First-principles data

r²SCAN predicts that the (11-20) surface of Al3B2As5 (R3m) (3.7 Å film) has a calculated band gap E_g of 1.40 eV. HSEsol predicts that the rutile-type RuO₂(110) surface (9.5 Å film) has a calculated band gap E_g of 0.00 eV. Experimentally, bulk RuO2 (P42/mnm) has a band gap of 0 eV (a metal, no gap).